Crystal; Space group; Case; lab value; Functional; Remark; Result
trigonal Sb2Te3; P-3m1, No. 164; -; Sb2Te3 (R-3m): volume 31.24 Å³/atom (diffraction); r2SCAN+D4; -; mean atomic volume 34 A^3/atom
InGaN2; Pna21; -; In0.5Ga0.5N (alloy, wurtzite, P63mc): band gap 1.75 eV (film, 295 K, optical absorption); HSE06 hybrid DFT; -; theoretical E_gap 1.8 eV
rhombohedral K2Ag2Zn15; R-3m, No. 166; -; -; r2SCAN meta-GGA; -; mean atomic volume 17 A^3/atom
tetragonal Hf4TaN4; I4/m, No. 87; -; -; DFT-LDA; -; "mass density 14.58 g/cm³; formation energy ΔEcp relative to the most competing phases 49 meV per atom; density of states at the Fermi energy 0.31 per eV per atom"
orthorhombic Mn2Si; Pnma, No. 62; -; -; r2SCAN meta-GGA; -; "largest atomic magnetic moment 3.03 μ_B; magnetization 1.72 T; unsigned degree of spin polarisation at EF 35 %; ferromagnetic stabilization energy relative to the lowest competing magnetic order 11 meV per magnetic atom"
triclinic La17Sn6VO36; P1, No. 1; (010) surface plane; -; r2SCAN meta-GGA; perhaps lowered by a distortion; specific surface energy 0.7 J/m^2
orthorhombic Cu2GeSeS2; Cmc21, No. 36; -; -; r2SCAN meta-GGA; -; mean atomic volume 19 A^3/atom
orthorhombic Ca2Pd5Cu5; Pmmm, No. 47; -; -; r2SCAN meta-GGA; -; "shear modulus G 50 GPa; Young's modulus E 131 GPa"
hexagonal NaAgBi; P-6m2, No. 187; neutral Va_Bi, bismuth chemical potential at its upper limit; -; r2SCAN+rVV10; -; E_f 1.7 eV
monoclinic In24IrSi23O72; C2, No. 5; -; -; r2SCAN meta-GGA; the magnetic order is undecided; total magnetic moment per atom 0.0 μ_B/atom
cubic ordered In0.75Ga0.25P; P-43m, No. 215; (310) surface plane; -; r2SCAN meta-GGA; -; specific surface energy 0.9 J/m^2
orthorhombic YPdCu; Cmcm, No. 63; (021) surface plane; -; r2SCAN meta-GGA; -; E_vac − EF 2.9 eV
hexagonal Hf2Ti3Ge3; P63/mcm, No. 193; (10-12) surface plane; -; r2SCAN meta-GGA; -; specific surface energy 1.6 J/m^2
OsB; P-6m2; (10-11) surface; -; r2SCAN meta-GGA; -; specific surface energy 3.4 J/m^2
rhombohedral Cs6SI4; R-3c, No. 167; (11-20) surface plane; -; r2SCAN+rVV10; -; IP 3.7 eV
monoclinic Ba4Si2O; P21/m, No. 11; -; -; r2SCAN meta-GGA; -; ΔEf -1.0 eV per atom